With HSE12s, we obtain for ZnSnAs2 (P-4m2) a calculated E_g of 0.52 eV. When ZnSnAs2 (I-42d) is measured, the band gap is 0.73 eV.

With evGW@r2SCAN, we obtain for Al₂CaAs₂ (R-3m, No. 166) a calculated E_g of 1.09 eV.

With HSE06, we obtain for ZrCoAl5 (P4/mmm) a calculated E_g of 0.00 eV.

Calculations on LaTlO3 (P63/mmc) with HSE06 yield a calculated E_g of 2.42 eV.

With HSE06, we obtain for GaPtSc (P6₃/mmc, No. 194) (lattice fixed to that of TiPtGa) a calculated E_g of 0.00 eV.

With HSE06, we obtain for Sc₃AgAs₂Se₂ (P-4m2, No. 115) (lattice fixed to that of AgAl₃As₂Se₂) a calculated E_g of 1.42 eV.

Calculations on N (Immm) (at 4.5 GPa) with LDA yield a calculated E_g of 5.31 eV. As measured, N2 (Pa-3) has an optical gap of 8.5 eV (film, 6 K, VUV absorption).

With HSE06, we obtain for GeSnO₄ (P2₁/c, No. 14) a calculated E_g of 3.05 eV.

With r2SCAN, we obtain for AgY₃O₆ (P2/m, No. 10) (lattice fixed to that of La₃AgO₆) a calculated E_g of 1.00 eV.

With HSE06, we obtain for Ga₃Fe₄ (I4/mmm, No. 139) (lattice fixed to that of Fe₄Al₃) a calculated E_g of 0.00 eV.

With evGW@r2SCAN, we obtain for Cu₄Cs₄Te₃Se (Cm, No. 8) (-3% uniaxial strain parallel to [100]) a calculated E_g of 2.41 eV.

Calculations on TiTlAu₂AgS₄ (P-42m, No. 111) with evGW@r2SCAN yield a calculated E_g of 1.95 eV.

With HSE06, we obtain for TiSiO₄ (I4₁/a, No. 88) a calculated E_g of 4.17 eV.

With HSEsol, we obtain for GeSi₂ (P3m1, No. 156) (+1.2% uniaxial strain parallel to [0001]) a calculated E_g of 1.00 eV.

With PBEsol, we obtain for RaP₂O₆ (P-31m, No. 162) a calculated E_g of 4.42 eV.

Calculations on Al₄Zn₃Ca (P4/mmm, No. 123) with LDA yield a calculated E_g of 0.00 eV.

Calculations on Ti₃Se₂S₄ (C2/m, No. 12) with HSE03 (remark: doubtful) yield a calculated E_g of 0.20 eV.

Calculations on Cs2MoO2S2 (C2/c) (-1.2% biaxial strain in the (001) plane) with B1WC yield a calculated E_g of 3.29 eV.

Calculations on CuNa₂PS₄ (I-4, No. 82) (lattice fixed to that of Ag₂CuPS₄) with DD-RSH-CAM yield a calculated E_g of 4.54 eV.

Calculations on RuLaSr₂O₆ (P-1, No. 2) with HSE06 (remark: not the ground state) yield a calculated E_g of 2.26 eV.

With HSE06, we obtain for SrSb₂SnO₆ (R3, No. 146) a calculated E_g of 4.20 eV.

With HISS, we obtain for inverse Heusler CoMn₂Si a calculated E_g of 0.00 eV.

Calculations on Zn₄SnTe₅ (P3m1, No. 156) with HSE06 (remark: doubtful: the run may have ended in a false, metastable or unconverged electronic or spin state) yield a calculated E_g of 0.24 eV.

With PBEsol+DMFT, we obtain for orthorhombic CuGeO₃ (-1% uniaxial strain parallel to [010]) (remark: not the ground state) a calculated E_g of 3.38 eV. Experiment gives unstrained CuGeO3 (Pmma) an optical gap of 3.5 eV (roughly, at an unstated temperature, from the absorption edge).